Compound  Space group  Method  Remark  Result  experimental value
lithium beryllium phosphate (LiBePO4)  Pc, #7  G0W0 with the Bethe-Salpeter equation (from r²SCAN)  estimated for the indirect exciton, with the direct one at 9.18 eV  calculated G0W0+BSE optical gap 9.06 eV  -
B6Ba2CdO12  R-3, #148  G0W0 with the Bethe-Salpeter equation (from r²SCAN)  estimated for the indirect exciton, with the direct one at 6.93 eV  calculated G0W0+BSE optical gap 6.39 eV  band gap = 4.59 eV (powder, UV-vis-NIR diffuse reflectance)
rubidium trisulfide (Rb2S3)  Cmc2_1, #36  G0W0 with the Bethe-Salpeter equation (from r²SCAN)  -  calculated G0W0+BSE optical gap 2.44 eV; G0W0-BSE energy of the first direct exciton 2.49 eV; calculated exciton binding energy E_b accounted for in the optical band gap 0.94 eV  -
elpasolite AlF6K2Li  -  G0W0 with the Bethe-Salpeter equation (from r²SCAN)  -  calculated G0W0+BSE optical gap 11.45 eV; G0W0-BSE energy of the first direct exciton 11.45 eV; calculated exciton binding energy E_b accounted for in the optical band gap 1.58 eV  -
InTaCl6  C2/c  G0W0 with the Bethe-Salpeter equation (from r²SCAN)  estimated for the indirect exciton, with the direct one at 3.41 eV  calculated G0W0+BSE optical gap 3.33 eV  -
rubidium potassium indium hydride (Rb2KInH6)  Fm-3m, #225  G0W0 with the Bethe-Salpeter equation (from r²SCAN)  estimated for the indirect exciton, with the direct one at 3.80 eV  calculated G0W0+BSE optical gap 3.48 eV  -
Al2Rb2SSe3  P1, #1  G0W0 with the Wannier-Mott model (from r²SCAN)  with the Wannier-Mott model standing in for that equation  calculated G0W0+BSE optical gap 4.55 eV  -
cesium potassium sulfide (CsKS)  P4/nmm, #129  G0W0 with the Bethe-Salpeter equation (from r²SCAN)  -  calculated G0W0+BSE optical gap 3.77 eV; G0W0-BSE energy of the first direct exciton 3.77 eV; calculated exciton binding energy E_b accounted for in the optical band gap 0.42 eV  -
B3O8PSr  P2_12_12_1, #19  G0W0 with the Bethe-Salpeter equation (from r²SCAN)  -  calculated G0W0+BSE optical gap 8.50 eV; G0W0-BSE energy of the first direct exciton 8.50 eV; calculated exciton binding energy E_b accounted for in the optical band gap 0.83 eV  -
lithium gold carbide (Li3AuC4)  C2/m, #12  G0W0 with the Bethe-Salpeter equation (from r²SCAN)  estimated for the indirect exciton, with the direct one at 4.21 eV  calculated G0W0+BSE optical gap 3.72 eV  -
potassium hafnium sulfide (K2HfS3)  C2/c, #15  G0W0 with the Bethe-Salpeter equation (from r²SCAN)  estimated for the indirect exciton, with the direct one at 3.67 eV  calculated G0W0+BSE optical gap 3.57 eV  -
BeGa2S4  I-4  G0W0 with the Wannier-Mott model (from r²SCAN)  with the binding by the Wannier-Mott model  calculated G0W0+BSE optical gap 4.35 eV  -
α-scandium oxyhydroxide  Pnma, #62  G0W0 with the Bethe-Salpeter equation (from r²SCAN)  -  calculated G0W0+BSE optical gap 6.65 eV; G0W0-BSE energy of the first direct exciton 6.71 eV; calculated exciton binding energy E_b accounted for in the optical band gap 0.97 eV  -
calcite-type gallium borate  -  G0W0 with the Bethe-Salpeter equation (from r²SCAN)  -  calculated G0W0+BSE optical gap 6.76 eV; G0W0-BSE energy of the first direct exciton 6.76 eV; calculated exciton binding energy E_b accounted for in the optical band gap 0.51 eV  -
lanthanum niobium oxide (LaNb3O6)  Cm, #8  G0W0 with the Bethe-Salpeter equation (from r²SCAN)  estimated for the indirect exciton, with the direct one at 2.22 eV  calculated G0W0+BSE optical gap 1.91 eV  -
Li3AlP2  Ibam  G0W0 with the Wannier-Mott model (from r²SCAN)  with the Wannier-Mott model standing in for that equation  calculated G0W0+BSE optical gap 2.85 eV  Li3AlP2 (orthorhombic, Cmce): band gap = 2.75 eV (approximate value)